Calculated properties

Q: What does PET-MAD-S 1.6 (machine-learned potential) give for SnNa₄Se₄ [#114]?
A: The volume is 27 Å³/atom.

Task: estimate the r2SCAN result for Al₂Ca₂SiGeO₈F₂ [#5].
Answer: volume 11 Å³/atom

Q: What does PBEsol give for Y₃Li₅ [#38]?
A: The volume is 24 Å³/atom.

Q: What does r2SCAN give for AlCo₂Nb₂ [#12]?
A: The volume is 14 Å³/atom.

Q: What does PET-OMat-S (machine-learned potential) give for CoRu₄Hf₅ [#123]?
A: The volume is 17 Å³/atom.

Task: estimate the PBEsol result for AlScAs₂S₈ [#81].
Answer: volume 24 Å³/atom

Task: estimate the PET-OMat-S (machine-learned potential) result for Al₄RuCoTaTi [#25].
Answer: volume 15 Å³/atom

Q: What does r2SCAN give for Sn₂Al₂Ba [#129]?
A: The volume is 28 Å³/atom.

Q: What does PBEsol give for Cu4Al [P-3m1]?
A: The volume is 12 Å³/atom.

Q: What does PBEsol give for KLi2Sb [Pmmn]?
A: The volume is 27 Å³/atom.

Task: estimate the PBEsol result for CsKCa2Bi2 [P4mm].
Answer: volume 42 Å³/atom

Q: What does PBEsol give for AlZnAgSe₃ [#1]?
A: The volume is 24 Å³/atom.

Task: estimate the MACE-MPA-0 (machine-learned potential) result for InCu₂Si [#11].
Answer: volume 16 Å³/atom

Measurements on Fe4YbGe2 (P42/mnm) find a volume of 14.47 Å³/atom (diffraction).
Task: estimate the PBEsol result for Fe₄YbGe₂ [#136].
Answer: volume 13 Å³/atom

Q: What does r2SCAN give for HgCuO₂ [#12] (remark: doubtful)?
A: The volume is 14 Å³/atom.

Task: estimate the PBEsol result for Y2GeAs [Cmcm].
Answer: volume 23 Å³/atom

Q: What does PBEsol give for Rh₃MoTi₄ [#123]?
A: The volume is 15 Å³/atom.

Q: What does r²SCAN+rVV10 give for BaCF [#12] (remark: doubtful: the cell isn't fully relaxed)?
A: The volume is 21 Å³/atom.

Task: estimate the rMS-RPBEl result for PtPdSe₄ [#14].
Answer: volume 20 Å³/atom

Q: What does PBEsol give for PbCl3 [Fm-3m]?
A: The volume is 38 Å³/atom.

Q: What does r2SCAN give for Sn₄SO₇ [#146]?
A: The volume is 12 Å³/atom.

Q: What does PET-OMAD-S (machine-learned potential) give for RhAsTe [#198]?
A: The volume is 20 Å³/atom.

Task: estimate the HSE06 result for Cd2Si2PAs3 [C2].
Answer: volume 23 Å³/atom

Task: estimate the PBEsol result for Ag2SnS2Se [Cmc21].
Answer: volume 25 Å³/atom